Calculated properties

HSE06@PBE run on trigonal HgMgTe3Zn(11-20) surface in P3m1, 6.7 Å film finished: theoretical minimum direct energy gap = 2.255 eV
PBEsol run on GaP, (110)-oriented film, about 10 Å thick, with As for the outermost P finished: IP = 5.01 eV
AM05 run on tetragonal SSe in P4/mmm finished: mean atomic volume = 19.1 Å³ per atom
PBE run on tetragonal CuLaOSe in P4/nmm finished: mean atomic volume = 18.4 Å³ per atom [experimental value: volume 18.19 Å³/atom (diffraction)]
LAK run on hexagonal CsInO2(11-20) surface in P63/mmc, 8.5 Å film finished: conduction band minimum below the vacuum level = 1.57 eV
r²SCAN run on monoclinic ordered Ga0.375Al0.625Sb in Cm finished: m_e* = 0.08 m0
AM05 run on TaMo2Cu2Al6 in Cm, neutral Cu-on-Al antisite (next to 5 Al, 3 Cu, 2 Mo and 2 Ta), 33-atom cell finished: electronic density of states near the Fermi level (within about 0.4 eV) = 0.503 states/eV per atom
PBEsol run on Ga4P3As in Amm2, neutral P interstitial, 32-atom cell finished: theoretical highest occupied to lowest unoccupied eigenvalue gap = 0.000 eV
PBEsol+D3(BJ) run on BaBiO2Cl in Cmcm, (100) surface, 11.6 Å film (remark: doubtful: it includes the strain energy of another functional's geometry) finished: surface formation energy = 1.20 J m-2
optB88-vdW run on trigonal AlGa3In2N6(10-10) surface in P31m, 14.8 Å film (remark: doubtful: it includes the strain energy of another functional's geometry) finished: surface formation energy = 1.68 J m-2
PBE+D3(BJ) run on 1T-S2Ta, atomically thin sheet, 5 layers finished: work function = 5.09 eV [experimental value: S2Ta (P-3m1): work function 5.2 eV]
r2SCAN+D3(BJ) run on Cs2PtCl3Br3 in R3m (remark: doubtful: it includes the strain energy of another functional's geometry) finished: formation enthalpy = -1.48 eV atom⁻¹
LDA run on orthorhombic GePdPtSi(100) surface in Pmn21, 7.2 Å film finished: surface formation energy = 1.64 J m-2
HSE06@PBE run on orthorhombic AlAsGa2Sb2(100) surface in Imm2, 6.4 Å film finished: theoretical band-gap energy = 0.60 eV
PBEsol run on triclinic In6P5Sb in P1, Sn_P defect (site 4 of 5), 1 in 15 finished: substitution energy = 1.39 eV
SevenNet-l3i5 (machine-learned potential) run on orthorhombic ordered Ge0.25Si0.75O2 in Cmmm, F_O defect (site 1 of 3), 1 in 16 finished: substitution energy = 0.93 eV
r²SCAN run on rhombohedral FeO3Sc in R32, neutral V_O defect (next to 2 Fe), 40-atom cell, from the pure elements (remark: doubtful: it includes the strain energy of another functional's geometry) finished: defect formation energy = 4.97 eV
HSE06 run on orthorhombic Ba2Sn(010) surface in Pnma, 5.5 Å film finished: IP = 2.03 eV
PBEsol run on Ga2AlN3 in P63mc, neutral Ga vacancy (site 2 of 2), 48-atom cell finished: M_tot per cell = 1 μB, maximum spin magnetic moment on a single atom = 0.424 μB
r²SCAN run on orthorhombic ordered Sn0.5Si0.5O2 in Cmmm, N_O defect (3-fold site), 1 in 16 finished: theoretical highest occupied to lowest unoccupied eigenvalue gap = 1.368 eV
MACE-MPA-0 (machine-learned potential) run on rhombohedral InO6Sc3 in R3 finished: G_H = 76.41 GPa, Hill-averaged Young's modulus = 198.4 GPa, highest Gamma-point phonon wavenumber of the calculated cell = 606.7 cm⁻¹, E_mix (ref. In2O3 and Sc2O3, both R-3c) = 5.054 meV per atom, VRH Poisson's ratio = 0.298, speed of sound (longitudinal, polycrystalline) = 7.548 km s⁻¹
PW91 run on ScAlN2 in C2/m, (010) surface, 7.6 Å film finished: IP = 3.85 eV
PBE run on tetragonal ordered Sn0.75Si0.25 in P-4m2 finished: crystallographic density D_x = 4.961 g/cm^3, mean nearest-neighbor separation = 2.716 Å, average nearest-neighbor distance around Si (CN = 4) = 2.677 Å, average nearest-neighbor distance around Sn (CN = 4) = 2.782 Å
LDA run on orthorhombic CaMnO3(100) surface, 7.9 Å film (remark: not the ground state) finished: magnetization M = 0.60 μ_B/atom